DFT results

AlScO3 in P3m1, pressurized to 4.5 GPa by DFT-r2SCAN -> V/N 10.7 Å^3/atom [experimental value: AlScO3 (Pnma) at ambient pressure: volume 9.30 Å³/atom (diffraction)]
SrGa2 in P6/mmm by DFT (LDA) -> V/N 24.3 Å^3/atom
minium (Pb3O4), -1% axial strain in the [100] direction by DFT-PBEsol -> V/N 18.5 Å^3/atom [experimental value: unstrained Pb3O4 (P42/mbc): volume 18.20 Å³/atom (293 K, diffraction)]
Y2InGaO6 in P-6m2, -2% biaxial strain in the (0001) plane by DFT-PBEsol -> V/N 12.9 Å^3/atom
ordered Si2.5Ge0.5C2 in Cm, (001)-plane biaxial strain: +1.6% by DFT-PBEsol -> V/N 12.2 Å^3/atom
LaAgO2 in P63/mmc, pressurized to 10 GPa by DFT-PBE -> V/N 18.0 Å^3/atom
LiLaCdP2 in Pmmm by DFT-r2SCAN -> V/N 20.0 Å^3/atom
cubic Rb2S by DFT-PBEsol -> V/N 37.7 Å^3/atom [experimental value: volume 37.31 Å³/atom (diffraction)]